First-principles data

Task: estimate the DFT-r2SCAN result for CsRbH2Br4 (space group I422) (lattice parameters set to CsRbH2Cl4 values).
Answer: ⟨d_NN⟩ 2.133 Å and Br-site bond distance averaged over the first neighbor shell 1.687 Å

Task: estimate the DFT-r2SCAN result for In3B4P6As (space group R3m) (remark: doubtful: the gap is so narrow that the bands may be crossed or inverted).
Answer: computed minimum direct energy gap 0.061 eV

Task: estimate the SevenNet-0 (machine-learned potential) result for HfRuFeGe (space group F-43m).
Answer: volume per atom 14.4 Å^3/atom

As measured, LiBaBO3 (P21/c) has a volume of 12.03 Å³/atom (diffraction).
Q: What does DFT-r2SCAN give for LiBaBO3 (space group C2/m)?
A: The volume per atom is 12.4 Å^3/atom.

Task: estimate the LAK result for Ir4NiSi2 (space group R-3m) (+1.5% (0001) biaxial strain).
Answer: electronic DOS in a window of about ±0.2 eV centered on the Fermi energy 0.567 states/eV per atom

Task: estimate the DD-PBE0 result for TiSnO4 (space group I41/amd) (on the lattice of HfSnO4).
Answer: computed electronic band gap 4.24 eV

Q: What does DFT-HSE06 give for CaTi2S5 (space group C2)?
A: The computed electronic band gap is 0.86 eV.

Task: estimate the DFT-PBEsol result for wurtzite-kesterite Ag2ZnSiS4.
Answer: volume per atom 20.2 Å^3/atom

Task: estimate the HISS result for YAsS2 (space group Cm).
Answer: computed minimum direct energy gap 2.013 eV

Q: What does rev-vdW-DF2 give for Hg5Zn2Te7 (space group I-4m2)?
A: The volume per atom is 34.7 Å^3/atom.

Task: estimate the DFT-HSE06 result for Lu10PN (space group P2/m).
Answer: ΔE_f -0.50 eV/atom

Q: What does r2SCANh give for Al4NP2As (space group Pm) (on the lattice of Ga4NP2As)?
A: The computed electronic band gap is 0.71 eV.